Simulation summary

r2SCAN gives a neutral Se vacancy in ZnCd3Se4 in P-43m (32-atom cell) a mean outward shift of the defect site's first shell of neighbours of -0.295 Å and a largest shift of a host atom of 0.647 Å. rev-vdW-DF2 predicts that a nanosheet of orthorhombic germanium selenide (1 layer) has an ionization potential of 4.69 eV. Experimentally, GeSe (orthorhombic layered, Pnma) has an ionisation energy of 5.48 eV (XPS).